DFT results

Task: estimate the HSE06 with spin-orbit coupling result for Ba₃BiC₃H₃TeIF₆ in P3, no. 143.
Answer: Eg (HSE06+SOC) 0.44 eV, HSE06 spin splitting at the valence band maximum 146 meV, linear spin-splitting coefficient at the valence band maximum (HSE06) 0.00 eV Å, Rashba contribution to the spin texture at the valence band edge (HSE06) 0.00 %, CBM spin splitting (HSE06) 240 meV and CBM k-linear spin-splitting strength (HSE06+SOC) 2.36 eV Å

Task: estimate the r²SCAN result for Os₆VTiB₁₆ in Amm2, no. 38.
Answer: average volume per atom 8.9 Å^3/atom

Q: What does r²SCAN, from the optical spectrum give for Cd2B9N9 in P-6?
A: The plasma frequency of the Drude term is 2.99 eV.

Task: estimate the r²SCAN result for the (101̄0) surface plane of Tl₄Te₃O₉ in P3₁, no. 144 (remark: perhaps lowered by a distortion).
Answer: γ_surf 0.25 J/m2

Q: What does r²SCAN give for ScNb3N3 in Pm-3m?
A: The density is 7.21 g/cm^3, the energy relative to competing phases is 110 meV per atom, the E_coh is 6.80 eV/atom and the N(EF) is 0.32 per eV per atom.

Q: What does r²SCAN, from the optical spectrum give for YSiS in P4/nmm?
A: The plasma frequency of the Drude term is 5.21 eV.

Q: What does r²SCAN+rVV10 give for AgRbSe₂ in P4/mbm, no. 127?
A: The average volume per atom is 29.1 Å^3/atom.

Task: estimate the r²SCAN result for Ta₃Li₅O₁₀ in P1̄, no. 2.
Answer: density 6.37 g/cm^3, energy relative to competing phases 40 meV per atom and E_coh 6.14 eV/atom

Q: What does r²SCAN give for CrB-type YGe?
A: The shear modulus of elasticity is 60 GPa and the elastic modulus is 145 GPa.

Q: What does r²SCAN give for the (112̄0) surface plane of Zn₄Cu₁₁GeSe₁₆ in R3m, no. 160?
A: The vacuum work function is 5.64 eV.

Q: What does r²SCAN give for NiCo₈Fe₄Mn₃ in Pm3̄m, no. 221?
A: The density is 8.33 g/cm^3, the energy relative to competing phases is 43 meV per atom, the E_coh is 4.60 eV/atom and the N(EF) is 0.34 per eV per atom.

Q: What does GGA-PBEsol give for the (101̄1) surface plane of CuBaGe in P6₃/mmc, no. 194?
A: The vacuum work function is 2.98 eV.

Q: What does HSE give for NaInSb4 in Pnma?
A: The theoretical minimum direct band gap is 0.76 eV.

Task: estimate the r²SCAN result for Sn₂PdRhLa in P2₁/m, no. 11.
Answer: highest zone-centre vibrational wavenumber excluding the longitudinal-optical (LO) shift 218 1/cm, lowest optic-mode frequency ω_opt,min 43 1/cm and La vibrational wavenumber (in phase with its own images) 85 1/cm

Q: What does r²SCAN give for SnGa₂ZnN₄ in Pmn2₁, no. 31?
A: The density is 6.37 g/cm^3, the energy relative to competing phases is 10 meV per atom and the E_coh is 4.06 eV/atom.

Task: estimate the HSE result for BiMg₃N in P6₃/mmc, no. 194.
Answer: theoretical minimum direct band gap 1.23 eV

Q: What does r²SCAN+U give for VKO₃ in Pbcm, no. 57?
A: The average volume per atom is 15.7 Å^3/atom.
In the lab, it shows a volume of 15.87 Å³/atom (diffraction).

Task: estimate the r²SCANh result for Mo₃ZnTe₂Se₂ in P1, no. 1 (remark: with spin-orbit coupling).
Answer: energy relative to competing phases 51 meV per atom

Task: estimate the HSE result for Y2O3 in R-3c.
Answer: net magnetic moment μ 0.00 μB/atom

Task: estimate the r²SCAN result for Rb2HfO3 in Cmc21.
Answer: electronic dielectric constant 2.62, min. optical phonon freq. (Γ point) 52 1/cm and maximum phonon frequency ω_max at Γ (with NAC) 799 1/cm

Q: What does r²SCAN+rVV10 give for NbHf₁₀CoBa₁₂O₃₆ in R3m, no. 160 (no spin)?
A: The formation enthalpy is -3.56 eV/atom.

Task: estimate the r²SCAN+rVV10 result for Ag2HgGeTeSe3 in Cm.
Answer: shear modulus of elasticity 13 GPa and elastic modulus 34 GPa

Q: What does r²SCAN give for Ir₂W₅B₁₄ in Cmcm, no. 63?
A: The shear modulus of elasticity is 256 GPa and the elastic modulus is 606 GPa.

Q: What does r²SCAN give for V₃TaB₆ in Amm2, no. 38?
A: The theoretical VBM–CBM gap is 0.00 eV.